* Cs8Fe8SnSi15O48 (P1): r²SCAN+U V/N 16.9 Å³ per atom
* CaCu5V2O12 (C2): DFT (r2SCAN) V/N 9.7 Å³ per atom
* YPd2 (Fd-3m): DFT (r2SCAN) V/N 18.7 Å³ per atom
* Sc4InN3 (P63/mmc): DFT (r2SCAN) V/N 14.2 Å³ per atom
* Ag2MgHf3Se8 (R-3m): hybrid DFT (HSE06) V/N 25.2 Å³ per atom
* Sm4RhSn4 (C2/m): DFT (r2SCAN) V/N 26.8 Å³ per atom
* Al2WO6 (P321): DFT (r2SCAN) V/N 9.5 Å³ per atom
* GeSi9 (I-4): hybrid DFT (HSE06) V/N 20.4 Å³ per atom
* Gd5Ru2O12 (C2/m): DFT (r2SCAN) V/N 13.6 Å³ per atom
* Ca20Si8O33(CO3)3 (P1): DFT (r2SCAN) V/N 13.3 Å³ per atom
* AgAuPbSn4Bi (I-4): DFT (PBEsol) V/N 26.2 Å³ per atom
* NbReO6 (P-1): r²SCAN+rVV10 V/N 12.4 Å³ per atom
* Ta3MoS8 (P63/mmc): r²SCAN+rVV10 V/N 19.1 Å³ per atom
* Ti4Hg2Zn3 (I4/mmm): DFT (r2SCAN) V/N 16.8 Å³ per atom
* orthorhombic Sb2Se3: r²SCAN+rVV10 V/N 27.8 Å³ per atom; vs experimental value: volume = 26.92 Å³/atom (diffraction)
* PdCu2Be3 (P-3m1): r²SCAN+rVV10 V/N 10.1 Å³ per atom
* Cr2Ta2O11 (R-3m): r²SCAN+rVV10 V/N 14.0 Å³ per atom
* KZr2O2N (P-3m1): DFT (PBEsol) V/N 13.2 Å³ per atom
* Li2La8Si6O24(O2) (P3): DFT (r2SCAN) V/N 13.7 Å³ per atom
* Sc2Rh3Si2 (Ibam): DFT (r2SCAN) V/N 15.4 Å³ per atom
* BaZn3S4 (P3121): r²SCAN+rVV10 V/N 22.4 Å³ per atom
* LiZr2N3 (P3112): DFT (r2SCAN) V/N 11.7 Å³ per atom
* Y7H2O7F5 (R3): DFT (r2SCAN) V/N 13.0 Å³ per atom
* Cs2MgGeSe4 (I-42m): HSE06+D3 V/N 29.9 Å³ per atom